DFT results

We ran rev-vdW-DF2 on Heusler Fe$_2$VSn (remark: in its own antiferromagnetic order) and found that its net spin moment is 0.0 Bohr magnetons per atom. As measured, BaMnF4 (Cmc21) has an ordered moment of 4.8 μB (for Mn, neutron diffraction). We ran PBE+D3 on BaMnF$_4$ (space group Cmc2$_1$, orthorhombic) and found that its m$_{spin}$(Mn) is 4.09 Bohr magnetons. When 3R-AgInO$_2$ is calculated with PBE0, the E$_f$ is -1.1 eV/atom. Experiment gives Ba3NiTa2O9 (P-3m1) a volume of 13.53 Å³/atom (diffraction). We ran DFT (PBE) on Ba$_3$NiTa$_2$O$_9$ (space group P-3m1, trigonal) and found that its volume per atom is 14 Å3/atom. In experiments on LiVO2 (R-3m), a = 2.841, c = 14.75 Å (layered). We ran revPBE+D3 on layered LiVO2 (space group R-3m) and found that its length of lattice vector a is 2.814 angstrom and its unit-cell parameter c is 14.570 angstrom. As measured, WB (I41/amd) has a volume of 10.27 Å³/atom (diffraction). We ran DFT (PBEsol) on α-WB (space group I4$_1$/amd, tetragonal) and found that its volume per atom is 10 Å3/atom. We ran r2SCAN+U on srebrodolskite (Ca$_2$Fe$_2$O$_5$) and found that its bulk modulus is 138 GPa. Measurements on GdAlO3 (Pnma) find a shear modulus of 120 GPa (perovskite, isotropic aggregate value). We ran vdW-DF2 on GdAlO$_3$ perovskite (space group Pnma, orthorhombic) and found that its shear modulus of a randomly oriented polycrystal is 102 GPa, its isotropic Young's modulus is 256 GPa, its isotropic Poisson's ratio is 0.252, its single-crystal elastic constant C11 is 259 GPa, its single-crystal elastic constant C12 is 115 GPa and its single-crystal elastic constant C13 is 96.0 GPa. When ZrC (Fm-3m) is measured, the volume is 12.98 Å³/atom (298 K, diffraction). When cubic ZrC is calculated with vdW-DF-cx, the volume per atom is 13 Å3/atom. In experiments on Cs2Ag2TiS4 (P42/mcm), a = 6.024, c = 13.566 Å (153 K, X-ray diffraction). We ran r2SCAN0 on Cs2Ag2TiS4 (space group P42/mcm) and found that its length of lattice vector a is 6.081 angstrom and its unit-cell parameter c is 13.741 angstrom. When D022 TaPd3 (space group I4/mmm) is calculated with PBE+D3, the net spin moment is 0.0 Bohr magnetons per atom. We ran DFT (r2SCAN) on Dy-211 (BaDy$_2$CuO$_5$) (remark: 4f levels left out) and found that its computed energy gap is 1.6 eV.